Calculated properties

Task: estimate the PBEsol result for Cd2SeTe in C2.
Answer: volume per atom 31.1 Å^3/atom

Task: estimate the PBE result for CuI3K in P6_3/mmc.
Answer: lowest optical phonon frequency at Γ (imaginary shown as negative) -33.65 cm^-1

Q: What does PBE give for LiFePO4 in R-3 (+4.5% biaxial strain in the (0001) plane) (remark: not the ground state)?
A: The maximum atom-resolved spin moment is 3.355 μ_B, the strain energy Es is 25.03 meV per atom and the mean in-plane normal stress in the tension-positive convention is 7.372 GPa.
In experiments on unstrained LiFePO4 (olivine, Pnma), the ordered moment is 3.8 μB (for Fe, neutron diffraction).

Task: estimate the r²SCAN+D4 result for Be2BiBr in P3m1.
Answer: D(E) averaged from about 0.2 eV below to about 0.2 eV above EF 0.098 states/eV per atom

Q: What does WC give for LaLuNbO8Ta in P2?
A: The calculated energy gap is 3.51 eV.

Task: estimate the AM05 result for GeHfNb2O8 in Cm (remark: doubtful).
Answer: average electron effective mass 0.84 m_e

Task: estimate the MACE-MPA-0 (machine-learned potential) result for Mo2N3Ti in P-6m2.
Answer: shear modulus (VRH average) 174.7 GPa, VRH Young's modulus 451.9 GPa, elastic stiffness constant C11 582.7 GPa, elastic stiffness constant C12 232.1 GPa, elastic stiffness constant C13 235.6 GPa and elastic stiffness constant C33 716.8 GPa

Task: estimate the PET-OMat-S (machine-learned potential) result for L12-ordered AgAu3.
Answer: volume per atom 17.9 Å^3/atom

Q: What does PBEsol give for Ge4SSeTe2 in Pm (-1% (010) biaxial strain)?
A: The longest Se bond length in the first coordination shell is 3.109 Å.

Q: What does optB88-vdW give for Ge7SnTe8 in Cm?
A: The formation energy per atom is -0.13 eV atom⁻¹.

Q: What does GW (G0W0 from PBE) give for GaN2Sc in R-3m?
A: The calculated direct gap Eg,dir is 4.051 eV.

Q: What does PBE give for Cl3Li2 in R-3c?
A: The D(E) averaged from about 0.2 eV below to about 0.2 eV above EF is 1.104 states/eV per atom.

Task: estimate the r²SCAN+rVV10 result for bulk Janus 3R-MoSSe.
Answer: calculated energy gap 0.77 eV
In experiments on MoSSe (P3m1), the optical gap is 1.78 eV (film, 1 layer, 0 K, photoluminescence of the neutral exciton).

Q: What does r2SCAN give for K2NbO6Ta in Fm-3m?
A: The lowest optical phonon frequency at Γ (imaginary shown as negative) is -138.1 cm^-1, the mean electronic dielectric constant ε∞ is 5.309, the directionally averaged long-wavelength refractive index is 2.304 and the extraordinary minus ordinary refractive index is 0.000.
In experiments on KTa0.5Nb0.5O3 (alloy), the refractive index is 2.275 (film, at 488 nm).

Task: estimate the LDA result for CuIn in R-3m (under 20 GPa pressure).
Answer: volume per atom 14.4 Å^3/atom

Q: What does PBE give for Pb2SSe in R-3m?
A: The volume per atom is 28.5 Å^3/atom.